[DFT (LDA)] intermetallic Ag4Al3 in Immm: density of states within about 0.2 eV of the Fermi level = 0.266 states/eV per atom
[DFT-r2SCAN] fcc Ir in Fm-3m, uniaxial strain ∥ [111]: -1.5%: density of states within about 0.2 eV of the Fermi level = 0.880 states/eV per atom, mean Fermi velocity = 8.148 10⁵ m/s, Drude plasma energy (mean over directions) = 10.85 eV, Drude plasma energy (in the basal plane) = 10.85 eV, Drude plasma energy (along c) = 10.85 eV, resistivity times mean free path, ρλ (mean over directions) = 3.723 10⁻¹⁶ Ω m²; vs measured: Ir (Fm-3m): product of resistivity and mean free path 3.8 10⁻¹⁶ Ω m² (film, 295 K, by Fuchs' model, Fuchs-Sondheimer fit of resistivity against thickness)
[DFT-PBEsol] TaZrCrMo3 in R3m: density of states within about 0.2 eV of the Fermi level = 0.683 states/eV per atom, shear modulus (Hill average) = 64.92 GPa, Young's modulus (Hill average) = 177.7 GPa, elastic constant C11 = 328.6 GPa, elastic constant C12 = 185.8 GPa, elastic constant C13 = 174.7 GPa
[rev-vdW-DF2] intermetallic ZrHf2Ru in P4mm: density of states within about 0.2 eV of the Fermi level = 1.062 states/eV per atom, mean Fermi velocity = 3.450 10⁵ m/s
[DFT-PBEsol] rock-salt HfN in Fm-3m, +1.6% uniaxial strain along [111]: density of states within about 0.2 eV of the Fermi level = 0.302 states/eV per atom, mean Fermi velocity = 10.81 10⁵ m/s, Drude plasma energy (mean over directions) = 9.170 eV, Drude plasma energy (in the basal plane) = 9.157 eV, Drude plasma energy (along c) = 9.197 eV, resistivity times mean free path, ρλ (mean over directions) = 6.635 10⁻¹⁶ Ω m²; vs measured: HfN (Fm-3m): plasma energy 8.01 eV (film, 295 K, Drude-Lorentz fit to published optical spectra), plasma energy 8.09 eV (film, 295 K, Drude-Lorentz fit to published optical spectra)
[DFT-r2SCAN] intermetallic Mn2FeAl in F-43m: density of states within about 0.2 eV of the Fermi level = 1.127 states/eV per atom, mean Fermi velocity = 2.514 10⁵ m/s, spin polarisation near the Fermi level = -64.07 %, largest spin moment on one atom = 3.514 μB
[DFT-HSE06] intermetallic Hf2Ir in I4/mmm: density of states within about 0.2 eV of the Fermi level = 0.332 states/eV per atom, mean Fermi velocity = 6.246 10⁵ m/s
[optB88-vdW] intermetallic Ti2TaZn in P4/mmm: density of states within about 0.2 eV of the Fermi level = 1.314 states/eV per atom, mean Fermi velocity = 2.910 10⁵ m/s